Simulation summary

At the PBE level, rhombohedral Co3PdSi4 [R3] (remark: doubtful: it includes the strain energy of another functional's geometry) shows a formation energy of -0.5 eV/atom. According to PET-OMat-S (machine-learned potential), hexagonal HfMoN2 [P-6] has a formation energy of -1.0 eV/atom. At the PBEsol level, trigonal NiRhCo2 [P3m1] shows a formation energy of 0.1 eV/atom. At the PBEsol level, Ca2Ge [P63/mmc] shows a formation energy of -0.6 eV/atom. According to rVV10, rhombohedral PbGe4STe4 [R3m] has a formation energy of -0.2 eV/atom. At the PBEsol level, LiInCl2 [P4/mmm] shows a formation energy of -1.2 eV/atom. According to LDA, triclinic Sn3Se2S4 [P-1] (remark: doubtful: it includes the strain energy of another functional's geometry) has a formation energy of -0.5 eV/atom. According to LAK, Ta2Br [C2/m] (remark: doubtful: it includes the strain energy of another functional's geometry) has a formation energy of 0.2 eV/atom. According to SevenNet-0+D3(BJ) (machine-learned potential), trigonal In4TeSeS2 [P3m1] has a formation energy of -0.5 eV/atom. According to r2SCAN, LiCdH2 [P4/mmm] has a formation energy of 0.1 eV/atom. According to PBEsol, hexagonal BaY2Zr [P-6m2] has a formation energy of 0.2 eV/atom. According to r²SCAN+rVV10, ferroelectric LiTaO3 (remark: doubtful: it includes the strain energy of another functional's geometry) has a formation energy of -3.0 eV/atom. Experiment gives it a formation enthalpy of -1416 kJ/mol, or -2.935 eV/atom (rhombohedral, powder, 298 K, oxide melt solution calorimetry with thermochemical cycle). At the PBEsol level, NaTlSb2S4 [C2/m] shows a formation energy of -0.5 eV/atom. According to r2SCAN, hexagonal TaN [P-62m] (remark: doubtful: it includes the strain energy of another functional's geometry) has a formation energy of -1.4 eV/atom. When TaN (phase not stated) is measured, the formation enthalpy is -243.3 kJ/mol (298 K). According to PBE, cubic NiV2 [Fm-3m] has a formation energy of 0.5 eV/atom. At the rev-vdW-DF2 level, tetragonal MgPbO2 [P4mm] shows a formation energy of -1.9 eV/atom. According to r2SCAN, tetragonal Th3Ge2 [P4/mbm] has a formation energy of -0.8 eV/atom. According to PET-OMAD-S+D3(BJ) (machine-learned potential), trigonal In3GaTe2Se2 [P3m1] has a formation energy of -0.3 eV/atom. At the MACE-MPA-0 (machine-learned potential) level, tetragonal MgSc2GeO6 [P4/mmm] shows a formation energy of -2.4 eV/atom. According to PBE, Ba2NbSnO6 [P4/mmm] has a formation energy of -2.5 eV/atom. At the PBEsol level, WAs2 [P63/mmc] shows a formation energy of 0.1 eV/atom. At the PBE+rVV10L level, Mg6S5Se [P3m1] (remark: doubtful: it includes the strain energy of another functional's geometry) shows a formation energy of -1.4 eV/atom. According to MACE-MPA-0 (machine-learned potential), PbBeS2 [P3m1] (remark: doubtful: it includes the strain energy of another functional's geometry) has a formation energy of -0.5 eV/atom. According to optB88-vdW, ZrSiC2 [P63mc] (remark: doubtful: it includes the strain energy of another functional's geometry) has a formation energy of -0.1 eV/atom.